First-principles data

As measured, unstrained Li2MnSiO4 (Pmn21) has a volume of 10.52 Å³/atom (295 K, diffraction).
Q: What does MACE-MPA-0 (machine-learned potential) give for Li2MnSiO4 [Fmm2] (+1% biaxial strain in the (100) plane)?
A: The average volume per atom is 11 Å³ per atom.

Task: estimate the DFT (r2SCAN) result for InAgSi2O6 [I-42m] (at 4 GPa).
Answer: average volume per atom 9 Å³ per atom

Task: estimate the DFT (PBEsol) result for tetragonal Sr2Zr2O5Te [I422, tetragonal] (2 GPa) (remark: doubtful).
Answer: average volume per atom 16 Å³ per atom

As measured, AuSn (P63/mmc) has a volume of 22.35 Å³/atom (diffraction).
Q: What does DFT (PBEsol) give for delta-AuSn [P6_3/mmc, hexagonal]?
A: The average volume per atom is 23 Å³ per atom.

In the lab, unstrained TiO2 (P42/mnm) shows a volume of 10.39 Å³/atom (diffraction).
Q: What does DFT (PBEsol) give for trigonal TiO2 [P3_221, trigonal] (ε_biax = +1.2% in the (11-20) plane)?
A: The average volume per atom is 20 Å³ per atom.

Q: What does GFN1-xTB (tight binding) give for orthorhombic TaW3S8 [Pmm2, orthorhombic] (8 GPa)?
A: The average volume per atom is 15 Å³ per atom.

Task: estimate the DFT (PBE) result for monoclinic Pb6HgZnSe8 [P2/m, monoclinic].
Answer: average volume per atom 30 Å³ per atom

Task: estimate the DFT (PBEsol) result for monoclinic Ta2Ru2IrCo3 [C2/m, monoclinic] (ε_biax = -0.75% in the (001) plane).
Answer: average volume per atom 13 Å³ per atom

Task: estimate the PET-MAD-S 1.6 (machine-learned potential) result for hexagonal B3V3N8 [P-6, hexagonal].
Answer: average volume per atom 10 Å³ per atom

Task: estimate the SevenNet-l3i5 (machine-learned potential) result for rhombohedral Mn3Co3Ga2 [R-3m, rhombohedral].
Answer: average volume per atom 12 Å³ per atom

Experimentally, unstrained ZnS (4-layer polytype, P63mc) has a volume of 19.81 Å³/atom (diffraction).
Task: estimate the Stillinger-Weber (force field) result for 4H-ZnS (ε_biax = -0.75% in the (0001) plane).
Answer: average volume per atom 20 Å³ per atom

Task: estimate the SevenNet-l3i5 (machine-learned potential) result for orthorhombic HfSn3O8 [Pmmm, orthorhombic].
Answer: average volume per atom 11 Å³ per atom